DFT results

When FeAl (Pm-3m) is calculated with HSE06 (remark: doubtful), the volume is 13 Å³/atom. In the lab, it shows a volume of 12.32 Å³/atom (diffraction).
We ran HSE06@PBE on NaSrP (P-62m, #189) and found that its calculated band gap is 2.1 eV.
When La2AgIn3 (P3m1, #156) is calculated with PET-MAD-S 1.6 (machine-learned potential), the bulk modulus is 61 GPa.
We ran r²SCAN on 4H-ZnS (under uniaxial strain of +2% in the [11-20] direction) and found that its calculated band gap is 2.7 eV. In the lab, unstrained ZnS (4H, P63mc) shows a band gap of 3.85 eV.
We ran optPBE-vdW on CrB-type YSi (Cmcm) (-3% uniaxial strain along [010]) (remark: without LO-TO splitting) and found that its highest zone-center phonon frequency is 345 cm-1.
When ordered Ga0.75Al0.25P0.5As0.5 (Amm2, #38) is calculated with r2SCAN0, the calculated smallest direct gap is 2.992 eV.
We ran MS0 on SrMn2As2 (P-3m1) (remark: not the ground state; doubtful: it relaxed to a cell whose proportions differ from the given one's by over 8%) and found that its volume is 24 Å³/atom.
When YScGe2O7 (C2, #5) is calculated with HSE06, the lattice constant a is 6.794 Å, the lattice constant b is 8.859 Å, the lattice constant c is 4.896 Å, the density is 4.502 g/cm³, the mean distance to the nearest neighbour is 1.820 Å and the β of the conventional cell is 101.8 °.